Calculations on Co2Mn2VO6(PO4) (space group C2) with r2SCAN+U yield a cell volume per atom of 11.4 Å³ per atom.
With DFT (r2SCAN), we obtain for CaHf5Pd (space group I4/mmm) a cell volume per atom of 24.0 Å³ per atom.
Calculations on InWO3 (space group Pmc21) with DFT (r2SCAN) yield a cell volume per atom of 16.1 Å³ per atom.
When Cs(O2)2Cl (F-43m) is measured, the volume is 21.01 Å³/atom (diffraction). Calculations on Cs(O2)2Cl (space group Cm) with DFT (r2SCAN) yield a cell volume per atom of 22.9 Å³ per atom.
With r2SCAN+rVV10, we obtain for ZnY2As2Se (space group R3m) a cell volume per atom of 24.9 Å³ per atom.
With r2SCAN+rVV10, we obtain for Y2Sr2CP2 (space group P4/nmm) a cell volume per atom of 28.4 Å³ per atom.
Calculations on FeCoPt2 (space group I4/mmm) with DFT (r2SCAN) yield a cell volume per atom of 13.7 Å³ per atom.
Experiment gives LiAsO3 (R-3) a volume of 9.48 Å³/atom (diffraction). Calculations on ilmenite-type LiAsO3 (space group R-3) with DFT (r2SCAN) yield a cell volume per atom of 9.5 Å³ per atom.